Simulation summary

CuTiO3 in Pnma | r2SCAN | volume: 10.0 Å³/atom
Mo2CrTiN4 in P-3m1 | MACE-MPA-0 (machine-learned potential) | volume: 9.6 Å³/atom
SrCuO2 in Cmcm | HSE06 | volume: 13.9 Å³/atom
monoclinic C4H5N2O3P in P21/c | PET-MAD-S 1.6+D3(BJ) (machine-learned potential) | volume: 10.3 Å³/atom [observed: volume 10.90 Å³/atom (293 K, diffraction)]
orthorhombic ordered Ga0.75Al0.25P0.75As0.25 in Pmm2 | LAK | volume: 21.6 Å³/atom
monoclinic NiCu6Al7 in P2/m | r²SCAN+rVV10 | volume: 12.6 Å³/atom
rhombohedral Co2AgSb4 in R-3m | r2SCAN | volume: 20.1 Å³/atom
tetragonal MgLa2Cu3Al4 in P-4m2 | LDA | volume: 18.9 Å³/atom
tetragonal BaTa4C6 in P4/mmm, -1% [110] uniaxial strain | CHGNet 0.3.0 (machine-learned potential) | volume: 15.2 Å³/atom
petzite (Ag3AuTe2) | r2SCAN | volume: 23.9 Å³/atom [observed: volume 23.30 Å³/atom (diffraction)]
GdScSi in I4/mmm | MACE-MPA-0 (machine-learned potential) | volume: 23.1 Å³/atom
monoclinic Sr2SnS3 in C2/c | PBEsol | volume: 26.0 Å³/atom
YNbIr2Sb2 in Pmn21 | PBEsol | volume: 21.0 Å³/atom
orthorhombic AuCu5 in Pmmn, -1.5% [001] uniaxial strain | EAM (force field) | volume: 12.5 Å³/atom
La8Sb3As2S3 in C2/m, -0.5% uniaxial strain along [001] | r2SCAN | volume: 30.3 Å³/atom
triclinic CuFeBr2I2 in P1, ε_biax = -2% in the (010) plane | r²SCAN+rVV10 | volume: 30.6 Å³/atom
tetragonal Fe4IrIn5 in P4/mmm | SevenNet-l3i5 (machine-learned potential) (remark: doubtful: it relaxed to a cell whose proportions differ from the given one's by over 8%) | volume: 16.2 Å³/atom
hexagonal SnZn2F6 in P-62m | PBEsol | volume: 13.9 Å³/atom
tetragonal NiGeOS in P4/nmm | r²SCAN+rVV10 | volume: 17.1 Å³/atom
spinel ZnGa2O4 in Fd-3m | PBEsol | volume: 10.4 Å³/atom
hexagonal Pd2BiTe in P-6m2, -2.4% [1-100] uniaxial strain | r2SCAN | volume: 22.1 Å³/atom
orthorhombic HfRh5 in Cmmm, ε_biax = +1% in the (001) plane | HSE12s | volume: 14.5 Å³/atom
HfNi8 in I4/mmm | MACE-MPA-0 (machine-learned potential) | volume: 11.8 Å³/atom
tetragonal hafnium(II) oxide in I41md | PBEsol | volume: 11.8 Å³/atom
Zn2AgGaSe4 in Amm2 | PBEsol | volume: 23.8 Å³/atom
monoclinic C6H18F2N2Pd in C2/m | r²SCAN+rVV10 | volume: 7.5 Å³/atom
orthorhombic HfMoO5 in Amm2, under 2 GPa | r2SCAN | volume: 13.8 Å³/atom
tetragonal MgFePd6 in P4/mmm, ε_biax = +1% in the (001) plane | PET-OMat-S (machine-learned potential) | volume: 15.2 Å³/atom
orthorhombic CuPtNi2Al2 in Amm2, -0.8% [001] uniaxial strain | r²SCAN+rVV10 | volume: 12.3 Å³/atom
orthorhombic Pt2Cu7 in Immm | MACE-MPA-0 (machine-learned potential) | volume: 12.9 Å³/atom
trigonal Ba2Li6In in P-3m1, -1.5% [0001] uniaxial strain | r2SCAN | volume: 29.3 Å³/atom
orthorhombic Rh3Co4Ni in Pmm2 | PBEsol | volume: 11.8 Å³/atom